1. monoclinic C₁₄H₁₈Au₂Cl₄N₂ [C2/m, No. 12], +1.5% biaxial strain in the (001) plane: DD-RSH-CAM computed minimum direct band gap 4.191 eV
2. 3R-gallium monoselenide, +1.5% uniaxial strain along [11-20], other dimensions held: HSE06+D3 computed minimum direct band gap 1.736 eV, hole eff. mass (directional harmonic avg.) 0.354 m₀ [measured: GaSe (phase not stated): hole mass 0.5 m_e (density-of-states, approximate value, p-type, Hall constant); unstrained GaSe (R3m): band gap 2.0 eV]
3. rhombohedral Pb₄GeS₂Se₃ [R3̄m, No. 166]: HSE12s+SOC (remark: doubtful: the gap is so narrow that the bands may be crossed or inverted) computed minimum direct band gap 0.150 eV
4. hexagonal ScNaTe₂ [P6₃/mmc, No. 194]: GW (G0W0 from HSE06) computed minimum direct band gap 2.610 eV
5. orthorhombic CdLi₂SiS₂Se₂ [Fmm2, No. 42]: r2SCAN0 computed minimum direct band gap 4.188 eV
6. tetragonal PbB₂Se₄ [I422, No. 97]: PBEsol computed minimum direct band gap 1.879 eV
7. 2H-barium nickel trioxide [P6₃/mmc, No. 194], -2% biaxial strain in the (0001) plane: LDA computed minimum direct band gap 1.060 eV
8. CaCu2Se2 [P-3m1]: HSE12s computed minimum direct band gap 2.098 eV, hole eff. mass (directional harmonic avg.) 0.343 m₀
9. orthorhombic GaScYN₃ [Imm2, No. 44], at 10 GPa: LAK computed minimum direct band gap 2.181 eV
10. Na2LiCa6N3Se3 [C2/m], +3% biaxial strain in the (100) plane, other dimensions held: HSE06 computed minimum direct band gap 1.716 eV
11. trigonal ordered In₀.₅Ga₀.₅Se [P3m1, No. 156]: TASK computed minimum direct band gap 1.679 eV
12. rosiaite-type lead metaantimonate: HSE06 computed minimum direct band gap 3.755 eV, hole eff. mass (directional harmonic avg.) 0.627 m₀
13. orthorhombic ordered Ga₀.₅Al₀.₅P₀.₅As₀.₅ [Pmm2, No. 25]: SCAN computed minimum direct band gap 1.762 eV
14. orthorhombic ordered RbKCdSn₀.₅Si₀.₅ [Amm2, No. 38]: vdW-DF-cx computed minimum direct band gap 0.383 eV
15. monoclinic ordered BiTa₀.₅Nb₀.₅O₄ [P2/c, No. 13], on the lattice of Bi2TaVO8: HSE06 computed minimum direct band gap 4.482 eV
16. LaAlF6 [Fm-3m], -1% uniaxial strain along [110]: DD-RSH-CAM computed minimum direct band gap 14.08 eV